First-principles data

We ran DFT-r2SCAN on SrCAs2 in R-3m and found that its volume is 34 Å³/atom.
We ran SevenNet-0+D3(BJ) (machine-learned potential) on In2SeS in P2/m and found that its volume is 28 Å³/atom.
Experimentally, unstrained AgAlO2 (P63/mmc) has a volume of 11.09 Å³/atom (diffraction). We ran TM on delafossite silver aluminate in R-3m (biaxially strained by +2.4% in the (10-10) plane) and found that its volume is 11 Å³/atom.
When NaLa2TlTe4 in P2/m is calculated with B3LYP, the volume is 39 Å³/atom.
When MgZn3O4 in P-4m2 is calculated with PET-OMAD-S (machine-learned potential), the volume is 12 Å³/atom.
When Al4PAs2Sb in R3m (+1% [0001] uniaxial strain) is calculated with SOGGA, the volume is 24 Å³/atom.
We ran DFT-PBEsol on LaAg5 in F-43m and found that its volume is 20 Å³/atom.
When Li2GeMoN4 in I-4 is calculated with MACE-MPA-0 (machine-learned potential), the volume is 12 Å³/atom.
When Cd2SeTe in P3m1 is calculated with DFT (LDA), the volume is 30 Å³/atom.
We ran DFT (LDA) on PbCd4Se5 in Imm2 and found that its volume is 29 Å³/atom.
When Si2CGe in Pmn21 is calculated with GFN1-xTB (tight binding), the volume is 16 Å³/atom.
We ran optPBE-vdW on Pb5C2Ge3 in R3m (4 GPa) and found that its volume is 26 Å³/atom.